{"compound": "ZnN6", "space_group": "C2", "method": "DFT-r2SCAN", "average bond length from Zn to its 4 closest atoms [Å]": 1.997}
{"compound": "Cr1 Ge1", "space_group": "P213", "method": "HISS", "calculated VBM–CBM gap [eV]": 0.00}
{"compound": "ordered Ga1.5Al1.5NAs2", "space_group": "P3m1", "method": "DFT-PBEsol", "Hill-averaged shear modulus GH [GPa]": 31.64, "E_VRH [GPa]": 84.17, "single-crystal elastic constant C11 [GPa]": 114.7, "single-crystal elastic constant C12 [GPa]": 70.66, "single-crystal elastic constant C13 [GPa]": 49.61, "single-crystal elastic constant C33 [GPa]": 180.8}
{"compound": "In1 Ni2 Pd1 Sb1", "space_group": "P3m1", "system": "under an applied pressure of 7.5 GPa", "method": "DFT-PBEsol", "N(E) within ~0.2 eV of EF [states/eV per atom]": 0.496}
{"compound": "Nb3 W2", "space_group": "R-3m", "method": "PBEsol+DMFT", "largest screened d-shell local moment in the paramagnetic phase [Bohr magnetons]": 0.095, "max. d-shell μ_inst [Bohr magnetons]": 1.718, "m*/m_band": 1.061}
{"compound": "N4 Ru1 W3", "space_group": "P3m1", "method": "LDA (VWN)", "N(E) within ~0.2 eV of EF [states/eV per atom]": 0.627}
{"compound": "Hg2SnGeP4", "space_group": "I-4", "method": "B1WC", "mean atomic volume [Å3/atom]": 23.2}
{"compound": "As1 Cs1 Zn1", "space_group": "P63/mmc", "method": "DFT-PBEsol", "single-crystal elastic constant C13 [GPa]": 8.98, "single-crystal elastic constant C33 [GPa]": 53.79, "single-crystal elastic constant C44 [GPa]": 14.58, "VRH Poisson's ratio": 0.227, "longitudinal wave speed cL in a polycrystal [km/s]": 3.540, "transverse sound velocity vt of the polycrystalline aggregate [km/s]": 2.104}
{"compound": "CuAu-ordered CuInS2", "space_group": "P-4m2", "method": "DFT-PBEsol", "formation energy from the elements [eV/atom]": -0.52, "expt.": "CuInS2 (I-42d): formation enthalpy = -221.7 kJ/mol"}
{"compound": "ordered Ga0.75Al0.25P0.25As0.75", "space_group": "P3m1", "method": "DFT-r2SCAN", "lattice parameter a [Å]": 3.958, "lattice parameter c [Å]": 13.06, "D_calc [g/cm3]": 4.610, "⟨dNN⟩ [Å]": 2.417}
{"compound": "La2 Mg1 O6 Si1", "space_group": "I4/m", "system": "under biaxial strain of -1.2% in the (001) plane", "method": "DFT-r2SCAN", "ε(0)": 23.3}
{"compound": "ordered Ba0.5Sr0.5Te", "space_group": "R3m", "method": "DFT (LDA)", "formation energy from the elements [eV/atom]": -1.72}
{"compound": "Al5 Cu1 La1", "space_group": "P4/mmm", "method": "DFT-PBEsol", "bulk resistivity at room temperature [μΩ-cm]": 20.3}
{"compound": "Fe4 Ta1 Ti1", "space_group": "F-43m", "method": "DFT-r2SCAN", "remark": "doubtful", "D_calc [g/cm3]": 9.435, "⟨dNN⟩ [Å]": 2.552, "lattice parameter a [Å]": 6.828, "average nearest-neighbor distance at the 16-coordinate Ta site [Å]": 2.862}
{"compound": "Cd1 Cu1 Pt2", "space_group": "P4mm", "method": "r²SCAN-L", "formation energy from the elements [eV/atom]": -0.12}
{"compound": "Au1 Cu1 Y2", "space_group": "Amm2", "method": "DFT-HSE06", "remark": "doubtful: it includes the strain energy of another functional's geometry", "formation energy from the elements [eV/atom]": -0.58}
{"compound": "Cu1 La2", "space_group": "R-3m", "method": "HSEsol", "N(E) within ~0.2 eV of EF [states/eV per atom]": 1.052, "⟨vF⟩ [10⁵ m/s]": 3.814}
{"compound": "Se2 Ta1", "space_group": "P-6m2", "system": "under biaxial strain of -2% in the (0001) plane", "method": "r²SCAN+D3(BJ)", "softest optical mode frequency at q = 0 (negative if unstable) [1/cm]": 14.72}
{"compound": "Al1 Ga1 N1 P1", "space_group": "R3m", "system": "under an applied pressure of 4 GPa", "method": "DFT-r2SCAN", "softest optical mode frequency at q = 0 (negative if unstable) [1/cm]": 114.7}
{"compound": "I4 Li1 Rb2 Tl1", "space_group": "P2/m", "method": "DFT (LDA)", "incompressibility [GPa]": 18}
{"compound": "Hf1 S4 Sn1", "space_group": "P-3m1", "system": "under biaxial strain of +1% in the (0001) plane", "method": "rev-vdW-DF2", "E(ε) − E(0) [meV/atom]": 2.106, "average of the two in-plane principal stresses (tension taken as positive) [GPa]": 1.492}
{"compound": "SrGa5", "space_group": "P6/mmm", "method": "AM05", "calculated VBM–CBM gap [eV]": 0.00}
{"compound": "Au1 Ge1 In2 Sr1", "space_group": "I4mm", "system": "under uniaxial strain of -0.5% in the [110] direction", "method": "DFT-r2SCAN", "mean transverse normal strain [%]": 0.135}
{"compound": "Ag1 Cl4 In1", "space_group": "I-4", "method": "DFT-PBEsol", "CBM effective mass [m0]": 0.51}